First-principles data

Compound & Space group & Case & Functional & Remark & Result & experimental value \\
\hline
Cd$_{2}$Sn$_{2}$AsSb$_{3}$ & C2, monoclinic & - & r2SCAN & - & lattice constant a 14.22 Å; b-axis length 6.481 Å; unit-cell edge length c 6.446 Å; ρ 5.635 g/cm^3; mean NN distance 2.722 Å; angle β between the conventional lattice vectors a and c 116.4 ° & - \\
Ba$_{4}$SbTe$_{2}$F & I4/mmm, tetragonal & - & PBEsol & - & bulk modulus 28 GPa & - \\
WZn7 & Fm-3m & - & HSE06 & - & N(E) within ~0.2 eV of E$_{F}$ 0.185 states/eV per atom & - \\
InGa$_{6}$As$_{7}$ & R3, rhombohedral & - & HSE06 & - & m$_{e}$* 0.05 m_0 & - \\
Ca$_{4}$Zr$_{3}$O$_{10}$ & I4/mmm, tetragonal & at 6 GPa & r2SCAN+rVV10 & - & m$_{e}$* 0.53 m_0 & - \\
RuCo$_{4}$NiGa$_{2}$ & R$\bar{3}$m, rhombohedral & - & PBEsol & - & net magnetization 0.9 μB per atom & - \\
BaYCu$_{2}$Ga$_{2}$ & P$\bar{3}$m1, trigonal & - & HSE06 & - & calculated band gap 0.0 eV & - \\
CuAgZnBr$_{4}$ & P1, triclinic & P1 ordering, 50% unlike pairs & HSE06 & doubtful: it includes the strain energy of another functional's geometry & relative energy vs. P222 ordering 32.19 meV/atom & - \\
Ta$_{2}$Ir$_{5}$Mn & Amm2, orthorhombic & - & rSCAN & - & net magnetization 0.4 μB per atom & - \\
Mo4CuGeC2 & P-6m2 & - & r2SCAN & - & N(E) within ~0.2 eV of E$_{F}$ 0.556 states/eV per atom; polycrystalline shear modulus in the Voigt-Reuss-Hill approximation 87.17 GPa; E$_{Hill}$ 230.7 GPa; elastic constant C$_{11}$ 343.3 GPa; elastic constant C$_{12}$ 137.2 GPa; elastic constant C$_{13}$ 179.8 GPa & - \\
Ni$_{2}$CuAl$_{4}$ & R3m, rhombohedral & - & HSE06 & - & N(E) within ~0.2 eV of E$_{F}$ 0.319 states/eV per atom & - \\
cubic BaPbO3 & Pm-3m & - & PBEsol & - & volume 16 Å^3/atom & BaPbO3 (C2/m): volume = 15.47 Å³/atom (diffraction) \\
AlB$_{4}$N$_{5}$ & I$\bar{4}$, tetragonal & uniaxial ε_[001] = +3%, ε$_{⊥}$ = 0 & DD-r2SCANH & - & calculated band gap 5.9 eV & - \\
CaY3Zn8 & R3m & - & PET-OMAD-S (machine-learned potential) & - & volume 18 Å^3/atom & - \\
Rb$_{2}$I$_{3}$BrF$_{2}$ & Pmm2, orthorhombic & - & optB88-vdW & doubtful: it includes the strain energy of another functional's geometry & relative energy vs. I4mm ordering -8.524 meV/atom & - \\
K2S5 & C2/m & - & r2SCAN & - & Debye temperature Θ$_{D}$ from the average sound velocity 270.6 K & - \\